First-principles data

CaAuO2 (C2/m) by DFT (r2SCAN) => shear modulus G 40 GPa, tensile modulus 108 GPa
FeCo5 (P-3m1), (10-13) surface by DFT (r2SCAN) => E_vac − E_F 4.65 eV
CaNiP2O7 (P-1) by r2SCAN+U => atomic volume 11.3 Å3/atom; vs measured: volume = 11.32 Å³/atom (diffraction)
HfMn6Ge6 (P6/mmm) by DFT (r2SCAN) => maximum local magnetic moment 2.42 μB, magnetic polarization J 0.00 T, magnitude of the spin polarization at the Fermi level 0.00 %, magnetic energy difference ΔE = E_other − E_FM (lowest-energy other order) -15 meV per magnetic atom
TiGaAl2 (I4/mmm), (110) surface by DFT (r2SCAN) => γ_surf 1.78 J/m^2
LiNbO3-type magnesium metastannate by r2SCAN, of the electrons alone, at long wavelengths => birefringence 0.007, refractive index n 1.935
chalcopyrite zinc silicon diarsenide by DFT (r2SCAN) => highest piezoelectric coupling k² for thickness-longitudinal vibration 0.1 %, maximum longitudinal piezoelectric coefficient d_33 0.9 pC/N, maximum longitudinal piezoelectric constant e_33 0.11 C/m2, largest thin-film transverse piezoelectric coefficient e31,f 0.16 C/m2, piezoelectric voltage coefficient g_33 along the direction of its maximum 7.6 mV m/N, maximum energy harvesting figure of merit e31,f²/ε 0.2 GPa
Co2GeAs (P2_1/c), (210) face, no spin by DFT (PBEsol) => γ_surf 1.71 J/m^2
ordered GaSe0.75S0.25 (P6_3mc), temperature: 900, carriers: electrons, doping: 19 by phonons at Γ and the response to a field (r2SCAN+rVV10) => static permittivity entered in the AMSET transport calculation 8.7, effective energy of the polar optical phonons 34 meV
Ta2Se (P4/nmm) by rev-vdW-DF2 => total magnetic moment per atom 0.00 Bohr magnetons per atom
AgAlSnSe4 (I-4) by Boltzmann equation in r2SCAN => wave-like tunneling fraction of the lattice thermal conductivity at 300 K from the Boltzmann transport equation with r2SCAN 3.25 %, κ_L anisotropy (max/min) at 300 K from the r²SCAN phonon BTE 1.09, 300 K lattice thermal conductivity (LTC) in the lowest-κ direction from r2SCAN Boltzmann transport calculations 1.96 W/(m·K), r2SCAN BTE mode-averaged phonon linewidth normalized by frequency at 300 K 2.32 %, direction-averaged lattice contribution to the thermal conductivity at 300 K from Boltzmann transport theory at the r2SCAN level 2.01 W/(m·K)
Y3InTe2 (Immm) by r2SCAN+rVV10 => Λ_50 at 300 K (phonon BTE, r2SCAN) 35.4 nm, τ_4ph⁻¹/τ_tot⁻¹ for heat-carrying modes (r2SCAN-BTE, T = 300 K) 10.4 %
Tb7Cu3Te12 (P1) by r2SCAN+rVV10 => bulk modulus 42 GPa
lithium selenate (P2_1/c) by the Bethe-Salpeter equation (on r2SCAN's bands) => lowest singlet exciton binding energy from the Bethe–Salpeter equation 1.284 eV, energy of the lowest singlet exciton relative to the lowest triplet 236.5 meV, oscillator strength f of the lowest-energy bright exciton, maximized over light polarization 0.3 per nm³, total oscillator strength density of the lowest-lying bright exciton 0.12 per nm³, energy difference ΔE between the first non-dark singlet state and the lowest singlet state 144 meV, splitting between the lowest singlet and the lowest bright exciton 632 meV
Sr2Si5N8 (Pmn2_1) by r2SCAN with the gap of HSE06, with independent particles => largest principal refractive index at 532 nm 2.09
calcium gallium sulfide (Cccm) by DFT (r2SCAN) => shear modulus G 26 GPa, tensile modulus 66 GPa